Simulation summary

[r2SCAN+rVV10] orthorhombic Mn3Cs2S4 (No. 72): calculated minimum direct band gap = 2.31 eV
[HSE06] inverse perovskite PbCa3O: calculated minimum direct band gap = 0.41 eV, calculated band gap including spin-orbit coupling = 0.00 eV
[HSE06] tetragonal EuCaH2Br2 (No. 99): calculated minimum direct band gap = 2.83 eV
[HSE06] monoclinic PaTl2I2Br4 (No. 12): calculated minimum direct band gap = 3.10 eV
[HSE06] triclinic BiSrBaSbO6 (No. 2): calculated minimum direct band gap = 3.88 eV, calculated band gap including spin-orbit coupling = 2.56 eV, calculated minimum direct band gap with spin-orbit coupling = 3.11 eV
[HSE06] orthorhombic ZrGeF6 (No. 67): calculated minimum direct band gap = 5.93 eV, calculated band gap including spin-orbit coupling = 5.93 eV
[HSE06] cubic IrCaF6 (No. 225): calculated minimum direct band gap = 1.99 eV
[GW (G₀W₀@r2SCAN)] schafarzikite-type ZnSb2O4: calculated minimum direct band gap = 4.36 eV, QP weight at the VBM = 0.78, Z(CBM) = 0.81, calculated band gap including spin-orbit coupling = 4.34 eV, calculated minimum direct band gap with spin-orbit coupling = 4.34 eV
[HSE06] monoclinic C9H8N3O5SV (No. 11): calculated minimum direct band gap = 1.41 eV, calculated band gap including spin-orbit coupling = 1.41 eV
[HSE06] rhombohedral LaTl2CsBr6 (No. 146): calculated minimum direct band gap = 4.80 eV, calculated band gap including spin-orbit coupling = 4.16 eV, calculated minimum direct band gap with spin-orbit coupling = 4.30 eV
[r2SCAN+rVV10] CsRbAsH (Cm): calculated minimum direct band gap = 1.47 eV
[r2SCAN+rVV10] Cd2ZrF8·6H2O (C2/c): calculated minimum direct band gap = 5.33 eV
[r2SCAN+U] trigonal Mo2EuFrO8 (No. 164): calculated minimum direct band gap = 0.84 eV, calculated band gap including spin-orbit coupling = 0.68 eV
[HSE06] trigonal ThInRbCl6 (No. 163): calculated minimum direct band gap = 4.19 eV, calculated band gap including spin-orbit coupling = 4.18 eV, calculated minimum direct band gap with spin-orbit coupling = 4.18 eV
[HSE06] scheelite-type LuVO4 (I41/a): calculated minimum direct band gap = 4.18 eV, calculated band gap including spin-orbit coupling = 4.17 eV; vs lab value: LuVO4 (I41/amd): band gap 3.87 eV (luminescence excitation spectra)
[HSE06] SrFeO3 (C2/m): calculated minimum direct band gap = 3.82 eV
[HSE06] C15H17BrO3S (P-1): calculated minimum direct band gap = 4.29 eV, calculated band gap including spin-orbit coupling = 4.29 eV
[HSE06] Cu2ZnZrS4 (I-42m): calculated minimum direct band gap = 2.14 eV, calculated band gap including spin-orbit coupling = 2.10 eV
[HSE06] monoclinic Mo4Ca3Ba9N16 (No. 4): calculated minimum direct band gap = 3.04 eV, calculated band gap including spin-orbit coupling = 3.04 eV
[HSE06] orthorhombic GaMnCsF6 (No. 74): calculated minimum direct band gap = 4.68 eV
[HSE06] tetragonal Mo4YNa5O16 (No. 88): calculated minimum direct band gap = 5.38 eV, calculated band gap including spin-orbit coupling = 5.38 eV
[HSE06] SrCaCu2H6 (C2/c): calculated minimum direct band gap = 2.17 eV, calculated band gap including spin-orbit coupling = 2.01 eV
[HSE06] orthorhombic MgSrRaP2 (No. 36): calculated minimum direct band gap = 1.78 eV, calculated band gap including spin-orbit coupling = 1.58 eV, calculated minimum direct band gap with spin-orbit coupling = 1.78 eV
[HSE06] monoclinic C5H8NO4Tl (No. 4): calculated minimum direct band gap = 4.99 eV, calculated band gap including spin-orbit coupling = 4.51 eV, calculated minimum direct band gap with spin-orbit coupling = 4.82 eV
[HSE06] rhombohedral Sc4MgCaS8 (No. 160): calculated minimum direct band gap = 3.16 eV, calculated band gap including spin-orbit coupling = 3.14 eV
[HSE06] trigonal K3TlSe2O8 (No. 164): calculated minimum direct band gap = 5.13 eV, calculated band gap including spin-orbit coupling = 4.66 eV, calculated minimum direct band gap with spin-orbit coupling = 4.98 eV
[HSE06] monoclinic MoEr2O6 (No. 15) (remark: 4f levels left out): calculated minimum direct band gap = 3.31 eV
[HSE06] monoclinic RhInLi2O4 (No. 10): calculated minimum direct band gap = 3.21 eV, calculated band gap including spin-orbit coupling = 3.21 eV
[HSE06] fluorite-type BaCl2: calculated minimum direct band gap = 6.94 eV, calculated band gap including spin-orbit coupling = 6.92 eV
[HSE06] CaMgTe2 (Pmmn): calculated minimum direct band gap = 2.35 eV, calculated band gap including spin-orbit coupling = 1.97 eV, calculated minimum direct band gap with spin-orbit coupling = 2.08 eV
[HSE06] monoclinic Dy2LaCs3Se6 (No. 12) (remark: 4f levels left out): calculated minimum direct band gap = 3.05 eV
[r2SCAN+rVV10] Sr2YPaAs4 (P2/m): calculated minimum direct band gap = 0.64 eV, calculated band gap including spin-orbit coupling = 0.55 eV